Within r²SCAN+rVV10, GeBrF7 [Amm2, No. 38] is found to have an E_f of -1.81 eV per atom.
LiSrFe4Si4 [P4/mmm, No. 123] was studied in DFT-r2SCAN, where its E_f equals -0.15 eV per atom.
Within DFT-r2SCAN, LiMgIn4 [I4/mcm, No. 140] is found to have an E_f of -0.11 eV per atom.
CaCdSi2O6 [C2/c, No. 15] was studied in DFT-r2SCAN, where its E_f equals -2.80 eV per atom.
Pd5InP [P4/mmm] was studied in DFT-r2SCAN, where its E_f equals -0.60 eV per atom.
Within DFT-r2SCAN, CaZr3P4 [R-3m, No. 166] is found to have an E_f of -1.51 eV per atom.
Within DFT-r2SCAN, Nb3SnBP [R3m, No. 160] is found to have an E_f of -0.67 eV per atom.
Na5TaO5 [C2/c, No. 15] was studied in DFT-r2SCAN, where its E_f equals -2.20 eV per atom.
Within DFT-r2SCAN, RuOsBeO [Pmc21, No. 26] is found to have an E_f of -1.39 eV per atom.
Lu4RuOs [Cmmm] was studied in DFT-r2SCAN, where its E_f equals -0.39 eV per atom.
La2RhIn [Fm-3m] was studied in r²SCAN+rVV10, where its E_f equals -0.49 eV per atom.
Within DFT-r2SCAN, RbNH2SO3 [Pbca, No. 61] is found to have an E_f of -1.24 eV per atom.
NbTe4I [C2/m, No. 12] was studied in r²SCAN+D4, where its E_f equals -0.35 eV per atom.
Within DFT-r2SCAN, L21 Ni2TiIn is found to have an E_f of -0.37 eV per atom. Experimentally, it has a formation enthalpy of -114 kJ/mol (298 K, direct reaction calorimetry).
Hf2O [P-3m1] was studied in DFT-r2SCAN, where its E_f equals -1.89 eV per atom.
Within DFT-r2SCAN, scheelite lithium yttrium tetrafluoride is found to have an E_f of -4.06 eV per atom.
AgICl4 [Ibam, No. 72] was studied in r²SCAN+D4, where its E_f equals -0.44 eV per atom.
Within r²SCAN+rVV10, MgPdTe [F-43m, No. 216] is found to have an E_f of -0.73 eV per atom.
Within DFT-r2SCAN, Rh2Si [Fm-3m, No. 225] is found to have an E_f of -0.74 eV per atom.
Within DFT-PBE, NaHg [Fd-3m, No. 227] is found to have an E_f of -0.23 eV per atom. In experiments on NaHg (Cmcm), the formation enthalpy is -47.3 kJ/mol (powder, 291 K, calorimetry).
Within r²SCAN+rVV10, La3BiO4Br4 [Pmm2, No. 25] is found to have an E_f of -2.82 eV per atom.
CaCd2 [Imma, No. 74] was studied in DFT-r2SCAN, where its E_f equals -0.37 eV per atom.
Hf3CdB4 [P-6m2, No. 187] was studied in DFT-r2SCAN, where its E_f equals -0.80 eV per atom.
Within DFT-r2SCAN, BaSrGeO4 [Pnma] is found to have an E_f of -2.74 eV per atom.
LiGaAl [P-6m2, No. 187] was studied in DFT-PBEsol, where its E_f equals -0.14 eV per atom.
Within DFT-r2SCAN, Li2BeSi [R3m, No. 160] is found to have an E_f of -0.18 eV per atom.
MgCdS2 [P3m1] was studied in DFT-HSE06, where its E_f equals -1.17 eV per atom.
Within r²SCAN+rVV10, Zn3SbBr3 [Pmm2, No. 25] is found to have an E_f of -0.62 eV per atom.
Within r²SCAN+rVV10, K3RhH4F10 [P-1] is found to have an E_f of -2.22 eV per atom.
Na3HS [Pm-3m, No. 221] was studied in rev-vdW-DF2, where its E_f equals -0.73 eV per atom.
PbTaS2 [P63/mmc, No. 194] was studied in DFT-r2SCAN, where its E_f equals -1.01 eV per atom.
Rb3LuF6 [I4/mmm, No. 139] was studied in r²SCAN+rVV10, where its E_f equals -3.47 eV per atom.